Simulation summary

According to DFT (PBE), B2 ScAg in Pm-3m has an electronic DOS in a window of about ±0.2 eV centered on the Fermi energy of 0.870 states/eV per atom and an average band velocity magnitude at E$_{F}$ of 4.298 10⁵ m/s.

According to r2SCAN meta-GGA, TaRuRhCo in Pmmm, No. 47 has an electronic DOS in a window of about ±0.2 eV centered on the Fermi energy of 0.795 states/eV per atom and an average band velocity magnitude at E$_{F}$ of 4.117 10⁵ m/s.

According to DFT (PBEsol), CsCl-type LaHg in Pm$\bar{3}$m, No. 221 has an electronic DOS in a window of about ±0.2 eV centered on the Fermi energy of 1.371 states/eV per atom, an average band velocity magnitude at E$_{F}$ of 3.557 10⁵ m/s, a Drude ħω_p (rms average over x, y and z) of 4.904 eV and a direction-averaged resistivity scaling figure of merit (ρ$_{0λ}$) of 10.04 10⁻¹⁶ Ω m².

According to DFT-LDA, CdHgO2 in P4/mmm has an electronic DOS in a window of about ±0.2 eV centered on the Fermi energy of 0.169 states/eV per atom and an average band velocity magnitude at E$_{F}$ of 3.727 10⁵ m/s.

At the PBE+U level, K$_{2}$ZrMoSe$_{6}$ in P4/mmm, No. 123 (at a pressure of 6 GPa) shows an electronic DOS in a window of about ±0.2 eV centered on the Fermi energy of 0.600 states/eV per atom.

At the DFT (PBEsol) level, ScCd in Pm$\bar{3}$m, No. 221 (in the unit cell of AuCd) shows an electronic DOS in a window of about ±0.2 eV centered on the Fermi energy of 1.209 states/eV per atom and an average band velocity magnitude at E$_{F}$ of 2.809 10⁵ m/s.

According to DFT (PBEsol), TaSiGe$_{2}$ in P$\bar{4}$m2, No. 115 has an electronic DOS in a window of about ±0.2 eV centered on the Fermi energy of 0.756 states/eV per atom and an average band velocity magnitude at E$_{F}$ of 3.444 10⁵ m/s.

According to PBE+D3, a sheet of LiGaTe2 (remark: doubtful) has an electronic DOS in a window of about ±0.2 eV centered on the Fermi energy of 0.306 states/eV per atom.

According to AM05, ZrGa8 in I4/mmm has an electronic DOS in a window of about ±0.2 eV centered on the Fermi energy of 0.568 states/eV per atom.

According to WC, FeCoB2 in Amm2 (+2% uniaxial strain along [100]) has an electronic DOS in a window of about ±0.2 eV centered on the Fermi energy of 0.661 states/eV per atom, an average band velocity magnitude at E$_{F}$ of 1.934 10⁵ m/s, a spin polarisation of the electronic states near the Fermi level of -27.99 % and a largest local spin magnetic moment μ$_{spin}$ of 0.854 μ_B.

At the PBE+U level, CuO in P4$_{2}$/mmc, No. 131 shows an electronic DOS in a window of about ±0.2 eV centered on the Fermi energy of 0.497 states/eV per atom and an average band velocity magnitude at E$_{F}$ of 3.438 10⁵ m/s.

According to DFT (PBE), MoCoSi in F$\bar{4}$3m, No. 216 (ε$_{biax}$ = -3% in the (001) plane) has an electronic DOS in a window of about ±0.2 eV centered on the Fermi energy of 1.529 states/eV per atom, an average band velocity magnitude at E$_{F}$ of 1.792 10⁵ m/s, a largest local spin magnetic moment μ$_{spin}$ of 0.000 μ_B, a strain energy per atom of 26.08 meV atom⁻¹, an average in-plane stress (tensile positive) of -10.02 GPa and a spin polarisation of the electronic states near the Fermi level of 45.50 %.

At the WC level, Cu2NiSn in Amm2 (-1% biaxial strain in the (001) plane) shows an electronic DOS in a window of about ±0.2 eV centered on the Fermi energy of 0.442 states/eV per atom.

According to PBE+D3(BJ), HfTaSe4 in C2/m has an electronic DOS in a window of about ±0.2 eV centered on the Fermi energy of 0.350 states/eV per atom.

According to PBE+D3(BJ), TaMoS4 in Pm has an electronic DOS in a window of about ±0.2 eV centered on the Fermi energy of 0.441 states/eV per atom.

At the PBE+D3(BJ) level, VMoS2Se2 in P3m1 (+1.5% biaxial strain in the (0001) plane, other dimensions held) (remark: doubtful: the average over energy may be far from the value at the Fermi level itself, and can even change the other way) shows an electronic DOS in a window of about ±0.2 eV centered on the Fermi energy of 0.286 states/eV per atom.

According to DFT (PBE), Zr2CN in P4/mmm has an electronic DOS in a window of about ±0.2 eV centered on the Fermi energy of 0.256 states/eV per atom and an average band velocity magnitude at E$_{F}$ of 7.936 10⁵ m/s.

According to rSCAN, RuRhCo$_{2}$ in P3m1, No. 156 has an electronic DOS in a window of about ±0.2 eV centered on the Fermi energy of 0.996 states/eV per atom, an average band velocity magnitude at E$_{F}$ of 3.633 10⁵ m/s, a spin polarisation of the electronic states near the Fermi level of -19.08 % and a largest local spin magnetic moment μ$_{spin}$ of 1.924 μ_B.

At the DFT (PBE) level, SnPb$_{3}$C$_{2}$Ge$_{2}$ in Pmm2, No. 25 shows an electronic DOS in a window of about ±0.2 eV centered on the Fermi energy of 0.303 states/eV per atom.

At the DFT (PBE) level, WP$_{2}$ in C2/m, No. 12 (-1.6% [010] uniaxial strain) shows an electronic DOS in a window of about ±0.2 eV centered on the Fermi energy of 0.262 states/eV per atom.

At the DFT (PBEsol) level, β-MnO$_{2}$ (+4.5% [100]/[001] shear strain) shows an electronic DOS in a window of about ±0.2 eV centered on the Fermi energy of 0.250 states/eV per atom, a largest local spin magnetic moment μ$_{spin}$ of 2.422 μ_B, a strain energy per atom of 8.787 meV atom⁻¹ and a σ$_{shear}$ of 6.896 GPa. Measurements on unstrained MnO2 (P42/mnm) find an ordered moment of 2.34 μB (for Mn).

According to DFT (PBEsol), ZrRuGe2Si2 in C2 (-3% uniaxial strain along [010]) (remark: doubtful: the average over energy may be far from the value at the Fermi level itself, and can even change the other way) has an electronic DOS in a window of about ±0.2 eV centered on the Fermi energy of 0.237 states/eV per atom.

According to DFT (PBE), NbWO$_{4}$ in Cmmm, No. 65 (+4.5% [001]/[100] shear strain) (remark: doubtful: the average over energy may be far from the value at the Fermi level itself, and can even change the other way) has an electronic DOS in a window of about ±0.2 eV centered on the Fermi energy of 0.476 states/eV per atom.

At the r2SCAN meta-GGA level, tetragonal Pb2RuSnO6 in #123 shows an electronic DOS in a window of about ±0.2 eV centered on the Fermi energy of 0.216 states/eV per atom, a spin polarisation of the electronic states near the Fermi level of -89.26 % and a largest local spin magnetic moment μ$_{spin}$ of 1.143 μ_B.